Calculated properties

Li2Mo2O5(SeO3)2 (Pmn21) | r²SCAN0 | calculated smallest valence-to-conduction band separation at the same k-point: 4.82 eV
Cs2ZnSn3Se8 (P212121) | PBE (remark: it relaxed far from the starting structure) | unit-cell edge length a: 7.934 Å | unit-cell parameter b: 13.743 Å | lattice constant c: 18.918 Å [experiment: a = 7.815, b = 12.653, c = 18.375 Å (293 K, diffraction, on the paper's own axes)]
cubic Laves phase NdPt<sub>2</sub> | PBE+D3 | unit-cell edge length a: 7.719 Å [experiment: a = 7.694 Å (diffraction)]
hauerite (manganese disulphide) (Pa-3) | r²SCAN+rVV10 | elastic stiffness coefficient c<sub>33</sub>: 128 GPa | elastic stiffness coefficient c<sub>44</sub>: 38.1 GPa | elastic stiffness coefficient c<sub>66</sub>: 38.1 GPa
double perovskite cesium sodium iron chloride | revPBE+D3 | spin magnetic moment of Fe: 3.88 μ_B [experiment: ordered moment = 3.4 μB (for Fe, 1.5 K, neutron powder diffraction)]
chalcopyrite CuAlS2 (I-42d) | r2SCAN | calculated band gap: 2.3 eV [experiment: band gap = 3.35 eV]
Tl2SeO4 (Pnma) | rVV10 | calculated smallest valence-to-conduction band separation at the same k-point: 2.90 eV
Zr<sub>3</sub>Al (Pm-3m) | optB86b-vdW | magnetic moment per atom: 0.0 μB/atom